DFT results

crystal & space group & case & observed & method & theoretical band-gap energy [eV] \\
\hline
HgZnSSe & P2/m & - & - & HSE06 & 0.00 \\
AlIrLiTa & F$\bar{4}$3m & - & - & SCAN+rVV10 & 0.51 \\
Al$_8$Fe$_4$La & I4/mmm & at 5 GPa & - & PBEsol & 0.00 \\
zinc hexafluorotitanate (ZnTiF$_6$) & Fm$\bar{3}$m & at 8 GPa & - & evGW0@r²SCAN & 10.19 \\
PdSe2 & Pa-3 & -1% uniaxial strain along [010] & unstrained PdSe2 (layered pentagonal, Pbca): band gap = 0.5 eV (optical transmission and reflection) & TM & 0.00 \\
CuGaPd$_2$ & P4/mmm & +1.6% biaxial strain in the (001) plane, other dimensions held & - & HISS & 0.00 \\
1T-titanium diselenide & - & - & band gap = 0.07 eV & HSE06 & 0.00 \\
C$_{10}$H$_{12}$N$_2$O$_8$S$_2$ & P$\bar{1}$ & - & - & r²SCANh & 4.77 \\
gallium sesquisulfide (Ga$_2$S$_3$) & Cm & - & Ga2S3 (Cc): band gap = 2.8 eV & BLYP+D3 & 1.51 \\
Al$_4$CeGa$_2$Ir & P4/mmm & at 6 GPa & - & PBEsol+SOC & 0.00 \\
S$_9$Sb$_2$Si$_3$ & P6$_3$/m & +2% biaxial strain in the (0001) plane, other dimensions held & - & HSE06+D3(BJ) & 2.87 \\
Mn$_2$O$_6$TiZn & R3 & -0.75% biaxial strain in the (0001) plane & - & HSE06 & 2.65 \\
C5H5Cl3Zr & P21/m & at 1.5 GPa & - & HSE06+D3 & 4.49 \\
Cd$_5$Sc$_4$Ti & P4/mmm & +0.5% biaxial strain in the (110) plane & - & HISS & 0.00 \\
C$_{10}$H$_5$ClO$_3$ & P$\bar{1}$ & at 6 GPa & - & DD-r²SCANH & 4.66 \\
NbO$_8$ScTaY & P2 & +3% uniaxial strain along [100] & - & HSE06 & 5.13 \\
F$_4$RbSb & C2 & on the lattice of CsSbF4 & - & LDA & 4.39 \\
C9H11NO3 & P1 & - & - & HSE06+D3(BJ) & 4.67 \\
GaAl4P4As & R3m & - & - & HSE12 & 2.31 \\
BaNiS2O8 & R-3 & on the lattice of BaNiSe2O8 & - & HSE06 & 5.75 \\
Al$_3$NiPtRh & P4mm & +2.4% uniaxial strain along [110] & - & v2-sregTM & 0.00 \\
Al$_4$As$_2$NP & P3m1 & on the lattice of Ga4NPAs2 & - & HSE06 & 0.44 \\
GeNi$_5$ & C2/m & -1% biaxial strain in the (100) plane & - & PBEsol+DMFT & 0.00 \\
BaPb$_6$Pt$_2$Sr & Amm2 & on the lattice of BaSrPt2Sn6 & - & r²SCAN+SOC & 0.00 \\
As$_3$GaIn$_3$P & Cm & - & - & HSEsol & 0.54 \\
Co$_3$NiTi$_4$ & Amm2 & - & - & HSE12s & 0.00 \\
CoRh$_3$Ru$_4$ & Pm & +1.6% biaxial strain in the (001) plane, other dimensions held & - & r²SCAN & 0.00 \\
Al$_3$AsInPSb$_2$ & I2$_1$2$_1$2$_1$ & - & - & evGW0@r²SCAN & 1.65 \\
Al$_4$CuIr$_3$ & P2/m & - & - & LDA & 0.00 \\
Ca3Sc3Ge2TaO14 & P321 & - & - & TPSS & 4.44 \\
cesium hexafluoroplatinate(IV) (Cs$_2$PtF$_6$) & Fm$\bar{3}$m & - & - & LDA & 2.84 \\
F$_3$KPb & Pm$\bar{3}$m & - & - & LDA & 2.57 \\